DFT results

Mg2TiO4 (P4122) | DFT-r2SCAN | ε$_{∞}$ (r2SCAN) 3.79
VB3 (R-3m) | DFT-PBE | theoretical electronic band gap 0.00 eV
LiAgB$_{2}$O$_{4}$ (P2$_{1}$, #4) | r2SCAN+rVV10 | ΔH$_{f}$ -2.06 eV/atom
Sc$_{2}$OsTl (P4/mmm, #123) | DFT-r2SCAN | ΔH$_{f}$ -0.49 eV/atom
Na$_{2}$PtS$_{3}$ (C2/m, #12) | HSEsol | theoretical smallest direct gap 2.33 eV | calculated density 4.99 g/cm^3 | energy relative to the most stable decomposition products 12 meV/atom
Sr$_{2}$CrVO$_{6}$ (Fm-3m, #225) | DFT-HSE06 | maximum local moment m$_{max}$ 2.35 Bohr magnetons | spontaneous magnetization 0.00 T | ferromagnetic stabilization energy relative to the lowest competing magnetic order -42 meV per magnetic atom
PrPt$_{3}$B (P4mm, #99) | DFT-PBE (remark: 4f moments left out) | magnetic moment 0.00 μB/atom
LiNiVF$_{6}$ (P4$_{2}$nm, #102) | DFT-PBE | calculated density 3.78 g/cm^3 | energy relative to the most stable decomposition products 27 meV/atom | cohesion energy 4.59 eV/atom
ThTe$_{2}$Se (P2$_{1}$/m, #11) | DFT-r2SCAN | calculated density 6.93 g/cm^3 | energy relative to the most stable decomposition products -5 meV/atom | cohesion energy 4.60 eV/atom
Nb$_{3}$Mn$_{8}$Al (P3m1, #156) | DFT-r2SCAN | average volume per atom 14.0 Å^3/atom
BaAu$_{2}$O$_{4}$ (I4$_{1}$/a, #88) | evGW0 from PBE | minimum vertical QP gap in eigenvalue-only self-consistent GW with fixed W (evGW0) 3.21 eV
monoclinic Pb₂PdI₆ (P2₁/c, monoclinic) | r2SCAN+rVV10 | theoretical smallest direct gap 1.23 eV
Ag$_{3}$Co$_{2}$F$_{7}$ (P-1, #2) | r2SCAN+U | average volume per atom 13.1 Å^3/atom
europium oxide fluoride (P4/nmm, #129) | DFT-r2SCAN | calculated density 7.28 g/cm^3 | energy relative to the most stable decomposition products -51 meV/atom | cohesion energy 5.59 eV/atom; vs experiment: EuOF (phase not stated): density = 7.37 g/cm³
KCrIrAs$_{2}$ (I-4m2, #119) | DFT-r2SCAN | average volume per atom 21.8 Å^3/atom
HfNbGe (I4/mmm, #139) | DFT-r2SCAN | ΔH$_{f}$ -0.69 eV/atom
Pd$_{5}$Tl$_{2}$Bi (P4/mmm, #123) | DFT-r2SCAN | average volume per atom 18.2 Å^3/atom
BaCaThO4 (Pmc21) | DFT-r2SCAN | ΔH$_{f}$ -3.42 eV/atom
YReB$_{2}$ (Pnma, #62) | DFT-r2SCAN | magnetic moment 0.00 μB/atom
Cu2HgSe2 (P21/c) | DFT-r2SCAN | ΔH$_{f}$ -0.18 eV/atom
CaY$_{2}$HfO$_{6}$ (Cmm2, #35) | DFT-HSE06 | magnetic moment 0.00 μB/atom
rubidium iron tetrafluoride (P4/mbm, #127) | r2SCAN with spin-orbit coupling in second variation | μ$_{orb}$ of the most magnetic atom (r2SCAN) 0.009 Bohr magnetons
RbBF4 (R3m) | DFT-HSE06 | theoretical smallest direct gap 10.32 eV
CsSbF6 (R3m) | DFT-PBE | ΔH$_{f}$ -2.53 eV/atom
copper disulphide (R-3m, #166) | a learned potential, on a structure that the potential relaxed and DFT didn't | volume after relaxation with a machine-learning interatomic potential instead of DFT 17.02 Å^3/atom | energy of formation ΔE$_{f}$ from a machine-learned interatomic potential at the geometry optimized with that potential rather than DFT -0.117 eV/atom | ML-potential decomposition energy (negative if stable, structure relaxed by the potential and not by DFT) 55 meV/atom; vs experiment: CuS2 (P21): volume = 15.46 Å³/atom (293 K, diffraction)
Cs$_{2}$SrH$_{4}$ (I4/mmm, #139), start: HSE06 | GW (G₀W₀@HSE06) | theoretical electronic band gap 5.60 eV
Rb$_{2}$TlTaS$_{4}$ (I-42m, #121) | DFT-HSE06 | theoretical smallest direct gap 3.60 eV
Rb$_{2}$Li$_{4}$Te$_{3}$ (I4/mmm, #139) | DFT-r2SCAN | ΔH$_{f}$ -1.22 eV/atom
LaCo$_{3}$H (R3m, #160) | DFT-r2SCAN (remark: the magnetic order is undecided) | maximum local moment m$_{max}$ 1.95 Bohr magnetons | spontaneous magnetization 0.00 T | magnitude of the spin polarization at the Fermi level 0.0 % | ferromagnetic stabilization energy relative to the lowest competing magnetic order -3.6 meV per magnetic atom
Np$_{2}$O$_{2}$Te (I4/mmm, #139) | DFT-PBE | average volume per atom 19.6 Å^3/atom
orthorhombic DyPt₂Ga (Pnma, orthorhombic) | DFT-PBE | calculated density 13.96 g/cm^3 | energy relative to the most stable decomposition products -4 meV/atom | D(E$_{F}$) 0.51 per eV per atom
NaFe$_{2}$As$_{2}$ (I4/mmm, #139) | DFT-r2SCAN | average volume per atom 19.4 Å^3/atom